DFT results

crystal  space group  case  method  remark  result  measured
HgGaAlSiAs4  P-421m  -  hybrid DFT (HSE06)  -  calculated Eg (direct) 1.36 eV; calculated Eg^SOC 1.26 eV; ρ 5.55 g/cm³; decomposition energy (negative if stable) 14 meV/atom  -
Ba2Ge  Fm-3m  (111) surface  DFT (r2SCAN)  -  surface energy 0.3 J/m2  -
TlScSe2  R-3m  -  hybrid DFT (HSE06)  -  calculated Eg (direct) 1.95 eV; calculated Eg^SOC 0.89 eV  -
K2ReN3  Cmcm  -  DFT (r2SCAN)  -  ρ 4.16 g/cm³; decomposition energy (negative if stable) 49 meV/atom; cohesive energy Ec 4.34 eV/atom  -
ordered Mg0.5Zn0.5Se(01-18) surface  R3m  -  r2SCAN+rVV10  -  surface energy 0.6 J/m2  -
LaNb2B6  Cmmm  -  DFT (r2SCAN)  -  ρ 6.17 g/cm³; decomposition energy (negative if stable) 221 meV/atom; cohesive energy Ec 6.48 eV/atom; DOS at EF 0.26 per eV per atom  -
La6Co2Ga  Immm  -  DFT (r2SCAN)  the magnetic order is undecided  total magnetic moment per atom 0.0 μB/atom  -
Lu2ZrN3  P-3m1  -  r2SCAN, for the best-conducting or the mean polarisation  -  interband onset energy (interband ε₂ = 1, best-conducting or average polarisation) 0.61 eV; energy of the lowest-lying plasmon mode for the most conducting or the mean polarization 1.97 eV  -
CaFe2O4-type SrSc2O4  -  -  DFT (r2SCAN)  -  shear modulus G 90 GPa; Young's modulus E 227 GPa  -
Sc4As3Se  Pm-3m  -  DFT (r2SCAN)  -  incompressibility 93 GPa  -
CdI2-type HfSe2  -  -  hybrid DFT (HSE06)  -  calculated Eg (direct) 2.20 eV  smallest direct gap 2.02 eV (1T, reflectivity)
SrAgAlSb2  P3m1  -  hybrid DFT (HSE06)  -  calculated Eg 0.0 eV  -
Sc3O4  Fd-3m  -  r2SCAN, from the optical spectrum  -  intraband plasma frequency 2.84 eV  -
RuBe3  Pmmn  -  DFT (r2SCAN)  -  ρ 5.80 g/cm³; decomposition energy (negative if stable) -33 meV/atom; cohesive energy Ec 4.82 eV/atom; DOS at EF 0.06 per eV per atom  -
Al3Ge  Pmma  start: r²SCAN  G0W0@r2SCAN  -  G0W0 electron lifetime at 2 eV 13.3 fs; G0W0 electron inelastic mean free path at 2 eV 9.8 nm; quasihole lifetime at 2 eV from one-shot GW 10.9 fs; hot-hole inelastic mean free path λh at 2 eV from one-shot GW 8.5 nm; G0W0 electron inelastic mean free path at 5 eV 2.2 nm  -
macedonite (PbTiO3)  -  -  r2SCAN+rVV10  -  total magnetic moment per atom 0.0 μB/atom  -
TaSi2(211) surface  I4/mmm  -  DFT (PBEsol)  -  WF 4.5 eV  TaSi2 (P6222): work function 4.71 eV (298 K)
ErPd5As  P4/mmm  -  isotropic Eliashberg theory in r2SCAN  -  isotropic Eliashberg Tc 0.0 K  -
TaOI3  P2_1/m  -  hybrid DFT (HSE06)  -  calculated Eg 2.3 eV  -
Ni2(AsO4)Cl  I4_1/amd  -  r2SCAN+U  -  total magnetic moment per atom 0.0 μB/atom  -
SiClF3  R3m  -  hybrid DFT (HSE06)  -  calculated Eg 8.1 eV  -
RaPo  Fm-3m  -  hybrid DFT (HSE06)  -  calculated Eg 2.1 eV  -
HfGe2O6  P42/mnm  start: r²SCAN, carriers: holes  G0W0@r2SCAN, with spin-orbit coupling where it matters, at 300 K  -  valence-band density of states mass from G₀W₀ 2.25 m_e  -
CuPdO2  Pmmm  -  DFT (r2SCAN)  -  shear modulus G 29 GPa; Young's modulus E 82 GPa  -
GeOS  I212121  (011) surface  DFT (r2SCAN)  -  surface energy 0.6 J/m2  -
K2BaMo2O8  R-3m  -  r2SCAN+rVV10  -  total magnetic moment per atom 0.0 μB/atom  -
Cd2GaF7  Pnma  -  DFT (r2SCAN)  -  volume per atom 13 Å^3/atom  -
NiO  Fm-3m  temperature: 300  Boltzmann equation in PET-OMat, on a structure that the potential relaxed and DFT didn't  without scattering by spins  average lattice thermal conductivity at 300 K from the Boltzmann transport equation with a machine-learned potential 33.04 W/m-K; largest principal value of the lattice thermal conductivity tensor at 300 K (machine learning interatomic potential, phonon BTE) 33.04 W/m-K; lowest principal lattice thermal conductivity (LTC) at 300 K from a phonon BTE calculation with a machine learning potential (MLP) 33.04 W/m-K; κL anisotropy (max/min) at 300 K from the phonon BTE with an ML potential 1.00; average isotopically pure lattice thermal conductivity at 300 K (BTE, machine-learning potential) 33.83 W/m-K; a-axis lattice thermal conductivity at 300 K (BTE, machine-learned potential) 33.04 W/m-K  thermal conductivity 20 W/(m K) (ceramic, 300 K, 11.5% porosity), thermal conductivity 0.4 W/(cm K) (273 K)
NaPrCd2S4  P-3m1  carriers: electrons  full matrix elements in PBEsol, on HSE06's bands  -  electron mobility μe (full matrix elements) 170 cm²/(V s)  -
TiSi39C40  Pm  -  hybrid DFT (HSE06)  -  total magnetic moment per atom 0.0 μB/atom  -
Rb7Na3Er4(IO3)F21  R3m  -  hybrid DFT (HSE06)  4f levels left out  calculated Eg 6.4 eV  -
TaBSe3  P3m1  -  r2SCAN+rVV10  -  heat of formation -0.5 eV/atom  -